Simulation summary

hybrid DFT (HSE06) predicts that a V_B^{0} center in KZn2BO3Br2 (space group R32) (36 atoms/cell) has a computed maximum gap around the Fermi energy of 2.694 eV, a computed gap between the highest occupied and lowest unoccupied levels of 1.067 eV, a M_tot per cell of 3 μ_B and a largest on-site spin moment of 0.775 μ_B. Measurements on undoped KZn2BO3Br2 (R32) find an optical gap of 6.01 eV (UV absorption edge).
DFT (r2SCAN) predicts that a neutral Ba vacancy in Ba2SnTe3 (space group P-3m1) (24-atom cell) (remark: doubtful: the cell, or its vacuum, may be too small for this result) has a computed maximum gap around the Fermi energy of 0.876 eV and a computed gap between the highest occupied and lowest unoccupied levels of 0.231 eV.
sX-LDA gives a F_O center in francium nickel oxide Fr2NiO2 (space group I4/mmm) (1 in every 10 substituted) (remark: doubtful) a computed maximum gap around the Fermi energy of 1.496 eV.
DD-RSH-CAM predicts that the indium gallium aluminum phosphide InGa2AlP4 (space group P3m1) has a computed maximum gap around the Fermi energy of 1.948 eV and a computed gap between the highest occupied and lowest unoccupied levels of 1.948 eV.
DFT (r2SCAN) gives S substituting for Se in Be2SeTe (space group P-4m2) (1 in 16) a computed maximum gap around the Fermi energy of 2.273 eV and a computed gap between the highest occupied and lowest unoccupied levels of 2.273 eV.
r2SCAN0+SOC predicts that a S_O center (site 4 of 4) in lanthanum zinc oxide La2ZnO4 (space group C2/m) (doped with 6.25% sulfur) has a computed maximum gap around the Fermi energy of 5.305 eV and a computed gap between the highest occupied and lowest unoccupied levels of 5.305 eV.
LAK gives a neutral Zn vacancy (site 1 of 2) in MgZnO2 (space group C222) (24-atom cell) (remark: doubtful) a computed maximum gap around the Fermi energy of 1.891 eV. In experiments on Mg0.5Zn0.5O (alloy), the band gap is 4.5 eV (film).
hybrid DFT (HSE06) gives ScGa5Al2N8 (space group Cm) a computed maximum gap around the Fermi energy of 3.699 eV and a computed gap between the highest occupied and lowest unoccupied levels of 3.699 eV.
DFT-PBEsol predicts that Ga2SSe2 (space group Imm2) has a computed maximum gap around the Fermi energy of 1.231 eV and a computed gap between the highest occupied and lowest unoccupied levels of 1.231 eV.
DFT (r2SCAN) predicts that a Sb_Nb center in KNbO3 (potassium metaniobate) (space group P4mm) (doped with 12.5% antimony) (remark: doubtful: the cells may differ in a second way, such as a distortion that only some of them made, so their differences needn't come from the stated change) has a computed maximum gap around the Fermi energy of 2.595 eV and a computed gap between the highest occupied and lowest unoccupied levels of 2.595 eV.
r2SCANh gives KO2Cl (space group Cmcm) a computed maximum gap around the Fermi energy of 3.603 eV and a computed gap between the highest occupied and lowest unoccupied levels of 3.603 eV.
HSE03 gives the barium copper telluride BaCu2Te2 (space group Pnma) a computed maximum gap around the Fermi energy of 1.140 eV and a computed gap between the highest occupied and lowest unoccupied levels of 1.140 eV.
DD-RSH-CAM gives a Ga_In^{0} center in indium gallium aluminum nitride InGa4Al3N8 (space group Pm) (64 atoms/cell) a computed maximum gap around the Fermi energy of 3.967 eV and a computed gap between the highest occupied and lowest unoccupied levels of 3.967 eV.
HISS predicts that α-Ga4GeO8 has a computed maximum gap around the Fermi energy of 5.638 eV and a computed gap between the highest occupied and lowest unoccupied levels of 5.638 eV.
hybrid DFT (HSE06) predicts that Se substituting for S (site 3 of 3) in CsAgTeS3 (space group P21/c) (1 in 12) has a computed maximum gap around the Fermi energy of 2.702 eV and a computed gap between the highest occupied and lowest unoccupied levels of 2.702 eV. Experimentally, undoped CsAgTeS3 (β-KAgTeS3 type) has a band gap of 2.4 eV.
DFT (r2SCAN) gives a neutral F vacancy (site 6 of 6) in TlHSnF6 (space group P1) (36-atom cell) a computed maximum gap around the Fermi energy of 1.914 eV and a computed gap between the highest occupied and lowest unoccupied levels of 0.796 eV.
hybrid DFT (HSE06) predicts that a Te_As center (site 3 of 3) in Al6As5Sb (space group P-4m2) (1 in every 20 substituted) has a computed maximum gap around the Fermi energy of 1.492 eV and a computed gap between the highest occupied and lowest unoccupied levels of 0.000 eV.
hybrid DFT (HSE06) gives a neutral Br vacancy in CsI2Br (space group Pnma) (32-atom cell) a computed maximum gap around the Fermi energy of 1.644 eV, a computed gap between the highest occupied and lowest unoccupied levels of 1.644 eV, a M_tot per cell of 1 μ_B and a largest on-site spin moment of 0.399 μ_B.
hybrid DFT (HSE06) predicts that a Nb_Ge center in GeSe2 (germanium(IV) selenide) (space group I-42d) (1 in every 10 substituted) has a computed maximum gap around the Fermi energy of 1.364 eV, a computed gap between the highest occupied and lowest unoccupied levels of 1.364 eV, a M_tot per cell of 1 μ_B and a largest on-site spin moment of 0.627 μ_B. As measured, undoped GeSe2 (amorphous) has an optical gap of 2.18 eV (298 K, Tauc gap).
hybrid DFT (HSE06) predicts that a Pb_Ga center (next to 1 Se and 3 Te) in Ga2SeTe2 (space group Cm) (1 in every 12 substituted) has a computed maximum gap around the Fermi energy of 0.577 eV and a computed gap between the highest occupied and lowest unoccupied levels of 0.000 eV. In the lab, undoped Ga2SeTe2 (defect zincblende, vacancies without long-range order, F-43m) shows a band gap of 1.27 eV (optical transmission and reflectance).
CAM-B3LYP predicts that a Pt_Ge center in rutile germanium(IV) oxide (space group P4_2/mnm) (1 in every 8 substituted) has a computed maximum gap around the Fermi energy of 6.822 eV and a computed gap between the highest occupied and lowest unoccupied levels of 6.822 eV. When undoped GeO2 (rutile, P42/mnm) is measured, the band gap is 4.68 eV (10 K, optical absorption).
hybrid DFT (HSE06) gives cubic zinc telluride a computed maximum gap around the Fermi energy of 2.154 eV and a computed gap between the highest occupied and lowest unoccupied levels of 2.154 eV. As measured, it has a band gap of 2.26 eV.
hybrid DFT (HSE06) predicts that a Ni_V center in α-divanadium pentoxide (1 in every 8 substituted) has a computed maximum gap around the Fermi energy of 2.160 eV, a computed gap between the highest occupied and lowest unoccupied levels of 2.160 eV, a M_tot per cell of 1 μ_B and a largest on-site spin moment of 0.939 μ_B. Measurements on V2O5 (Pmmn) find a band gap of 2.17 eV (n-type, bulk oxide).
DFT (r2SCAN) predicts that Cd substituting for In (next to 2 As and 2 Sb) in In3Al3As4Sb2 (space group P2) (1 in 6) has a computed maximum gap around the Fermi energy of 0.541 eV and a computed gap between the highest occupied and lowest unoccupied levels of 0.000 eV.
evGW@r2SCAN predicts that MgCd4S3Se2 (space group Cm) has a computed maximum gap around the Fermi energy of 2.368 eV and a computed gap between the highest occupied and lowest unoccupied levels of 2.368 eV.
DD-RSH-CAM predicts that a Sb_Se center (3-fold site) in Bi2Se3O10 (space group C2/c) (1 in every 6 substituted) (remark: doubtful) has a computed maximum gap around the Fermi energy of 2.610 eV.
r2SCAN+D4 gives hexagonal digallium trisulfide a computed maximum gap around the Fermi energy of 2.361 eV and a computed gap between the highest occupied and lowest unoccupied levels of 2.361 eV. As measured, Ga2S3 (Cc) has a band gap of 2.8 eV.
hybrid DFT (HSE06) gives a Si_Ga center in Ga2Te3 (gallium sesquitelluride) (space group I4_1md) (1 in every 12 substituted) a computed maximum gap around the Fermi energy of 1.039 eV and a computed gap between the highest occupied and lowest unoccupied levels of 0.000 eV. In the lab, undoped Ga2Te3 (sphalerite type, F-43m) shows a band gap of 1.1 eV.
hybrid DFT (HSE06) predicts that a V_Sc^{0} center in CaScCuS2Te (space group Cmcm) (36 atoms/cell) has a computed maximum gap around the Fermi energy of 1.038 eV and a computed gap between the highest occupied and lowest unoccupied levels of 0.000 eV.
hybrid DFT (HSE06) gives Pt substituting for Ag in chalcopyrite AgAlS2 (space group I-42d) (1 in 8) (remark: doubtful) a computed maximum gap around the Fermi energy of 1.484 eV. In experiments on undoped AgAlS2 (chalcopyrite, I-42d), the band gap is 3.13 eV.
hybrid DFT (HSE06) gives a Br_S center (site 1 of 5) in 15R-zinc monosulfide (space group R3m) (1 in every 15 substituted) a computed maximum gap around the Fermi energy of 3.080 eV and a computed gap between the highest occupied and lowest unoccupied levels of 0.000 eV. In experiments on undoped ZnS (sphalerite, F-43m), the band gap is 3.6 eV (at Γ).
DSH gives a Tl_In center in indium gallium aluminum phosphide InGaAlP3 (space group P2_1) (1 in every 8 substituted) a computed maximum gap around the Fermi energy of 2.293 eV and a computed gap between the highest occupied and lowest unoccupied levels of 2.293 eV.